Simulation summary

Q: What does PBE0 give for samarium sesquioxide (space group C2/m)?
A: The cell length a is 14.257 Å, the cell length b is 3.605 Å, the c lattice constant is 8.850 Å and the crystallographic angle β is 100.10 °.
When Sm2O3 (C2/m) is measured, a = 14.16, b = 3.621, c = 8.84 Å (powder X-ray diffraction, on the paper's own axes).

Q: What does revTPSS give for NaInTe2O6 (space group Pbca)?
A: The cell length a is 8.181 Å, the cell length b is 13.649 Å and the c lattice constant is 10.787 Å.
Experimentally, NaInTe2O6 (Pbca) has a = 8.265, b = 13.568, c = 10.673 Å (298 K, diffraction, on the paper's own axes).

Task: estimate the revPBE result for CTGS (calcium tantalum gallium silicate).
Answer: cell length a 8.291 Å and c lattice constant 5.058 Å
Measurements on it find a = 8.11, c = 4.983 Å (single crystal, single-crystal X-ray diffraction).

Task: estimate the PBE0 result for GaSm4SbS9 (space group Aea2).
Answer: cell length a 13.662 Å, cell length b 14.057 Å and c lattice constant 14.334 Å
Measurements on GaSm4SbS9 (Aea2) find a = 13.64, b = 13.983, c = 14.166 Å (293 K, diffraction, on the paper's own axes).

Q: What does r²SCAN give for pyrite-type ruthenia?
A: The cell length a is 4.848 Å.
In experiments on it, a = 4.859 Å (time-of-flight neutron powder diffraction).

Task: estimate the revPBE+D3 result for calcium dicarbide (space group I4/mmm).
Answer: cell length a 3.843 Å and c lattice constant 6.361 Å
When CaC2 (I4/mmm) is measured, a = 3.87, c = 6.37 Å (C11, CaC2 type, form stable below 480 C).

Task: estimate the HSE result for MnP-type platinum monogermanide (space group Pnma).
Answer: cell length a 5.993 Å, cell length b 3.524 Å and c lattice constant 6.147 Å
In the lab, it shows a = 5.75, b = 3.72, c = 6.11 Å (powder, X-ray diffraction, on the paper's own axes).

Q: What does vdW-DF2 give for Nb2K4S11 (space group Pca2_1)?
A: The cell length a is 13.546 Å, the cell length b is 7.526 Å and the c lattice constant is 18.523 Å.
In the lab, it shows a = 13.107, b = 7.471, c = 17.966 Å (293 K, diffraction, on the paper's own axes).

Q: What does r²SCAN+rVV10 give for witherite (BaCO3) (space group Pnma)?
A: The cell length a is 6.274 Å, the cell length b is 5.322 Å and the c lattice constant is 8.931 Å.
In the lab, it shows a = 6.434, b = 5.316, c = 8.906 Å (diffraction, on the paper's own axes).

Task: estimate the AM05 result for Bi2Sr2O5 (space group Pnma).
Answer: cell length a 14.448 Å, cell length b 6.168 Å and c lattice constant 7.668 Å
Experimentally, it has a = 14.293, b = 6.172, c = 7.651 Å (XRD, on the paper's own axes).

Q: What does HSEsol give for zircon-type yttrium chromate(V)?
A: The cell length a is 7.048 Å and the c lattice constant is 6.169 Å.
Experiment gives it a = 7.112, c = 6.251 Å (diffraction).

Task: estimate the r²SCAN result for Heusler SnTiRu2 (space group Fm-3m).
Answer: cell length a 6.253 Å